DFT results

[PBEsol] BaSrZr2O6 [I-42m, tetragonal]: theoretical band-gap energy = 3.54 eV
[r2SCAN] ScInAlN3 [P3m1, trigonal]: theoretical band-gap energy = 2.10 eV
[HSE06@PBE] Pd3Nb2Se8 [Pbam, orthorhombic], +2% (001) biaxial strain, out-of-plane dimension fixed: theoretical band-gap energy = 1.17 eV
[LDA] HfZr3S2Se6 [Pm, monoclinic], uniaxially strained by +3% along [010], zero transverse strain: theoretical band-gap energy = 0.21 eV
[TPSS] PtPdGeSi [P21/m]: theoretical band-gap energy = 0.00 eV
[HSE06] Ba2ZrTiO6 [Fm-3m, cubic], +3% strain applied along the [001] axis: theoretical band-gap energy = 3.83 eV; vs expt.: unstrained Ba2ZrTiO6 (alloy, Pm-3m): band gap 3.3 eV (diffuse reflectance)
[LDA] ReMo3S8 [P-6m2, hexagonal]: theoretical band-gap energy = 0.00 eV
[HSE06] zinc-blende CdTe [F-43m, cubic]: theoretical band-gap energy = 1.26 eV; vs expt.: band gap 1.4 eV (298 K, direct)